First-principles data

Sn3S2Se (P-3m1, trigonal) / DFT (LDA) / V/N 24 Å³/atom
BiVO4 (Cmmm) / DFT (LDA) / V/N 12 Å³/atom [experimental value: BiVO4 (Pbcn): volume = 13.51 Å³/atom (diffraction)]
Cd2InAl3O8 (Cm, monoclinic), under biaxial strain of +1.5% in the (001) plane / DFT-PBEsol / V/N 12 Å³/atom
MnCo4Ni3 (P-4m2, tetragonal), under biaxial strain of +1.5% in the (100) plane / MEAM (force field) / V/N 11 Å³/atom
Ag4VOsO6 (C2, monoclinic) / PBE+U / V/N 14 Å³/atom
Zn2As2O7 (C2/m, monoclinic), under biaxial strain of -2% in the (010) plane / DFT-r2SCAN / V/N 12 Å³/atom [experimental value: unstrained Zn2As2O7 (C2/c): volume = 12.13 Å³/atom (240 K, diffraction)]
Ga3AlN4 (Pmc21, orthorhombic), uniaxially strained by +1.5% along [100] / PET-OMAD-S (machine-learned potential) / V/N 11 Å³/atom
WMoO6 (P4/nmm, tetragonal) / DFT-r2SCAN / V/N 14 Å³/atom
Pb2ZrTiO6 (I4/m, tetragonal), under biaxial strain of +3% in the (001) plane / MACE-MPA-0 (machine-learned potential) / V/N 14 Å³/atom
Ag (R-3m, rhombohedral) / SCC-DFTB (tight binding) / V/N 19 Å³/atom [experimental value: Ag (Fm-3m): volume = 17.05 Å³/atom (293 K, diffraction)]
Ag3CuAu2Sn2 (Pm, monoclinic) / DFT-r2SCAN / V/N 18 Å³/atom
RuPt4 (I4/mmm, tetragonal), under biaxial strain of +1.5% in the (001) plane / DFT-PBE / V/N 15 Å³/atom
SnSi3Ge4 (P3m1, trigonal) / PET-OMat-S (machine-learned potential) / V/N 24 Å³/atom
In4Ga2NSb5 (P3m1, trigonal) / MACE-MPA-0 (machine-learned potential) / V/N 31 Å³/atom
TiO2 (C2/c, monoclinic) / DFT-PBE / V/N 25 Å³/atom [experimental value: TiO2 (P42/mnm): volume = 10.41 Å³/atom (diffraction)]
NaCl-type SnTe / DFT-PBEsol / V/N 31 Å³/atom [experimental value: volume = 31.11 Å³/atom (diffraction)]
Zr9Mn7Tl2In12 (Fm-3m, cubic) / DFT-PBE / V/N 21 Å³/atom
cubic TiH2, uniaxially strained by -2.4% along [111] / DFT-r2SCAN / V/N 7 Å³/atom [experimental value: unstrained TiH2 (Fm-3m): volume = 7.42 Å³/atom (diffraction)]
Mn6FePd (Pm-3, cubic) / DFT-PBE (remark: not the ground state) / V/N 12 Å³/atom
InI3 (P21/c) / rev-vdW-DF2 / V/N 43 Å³/atom
HfTiNbN3 (P3m1, trigonal), under biaxial strain of -0.8% in the (0001) plane / DFT-PBEsol / V/N 10 Å³/atom
gray tin (Sn) / DFT (LDA) / V/N 33 Å³/atom [experimental value: volume = 34.19 Å³/atom (diffraction)]
Sn4C3Ge (P63mc, hexagonal) / DFT (LDA) / V/N 18 Å³/atom
Zr3TiSe8 (Amm2, orthorhombic) / SevenNet-0 (machine-learned potential) / V/N 30 Å³/atom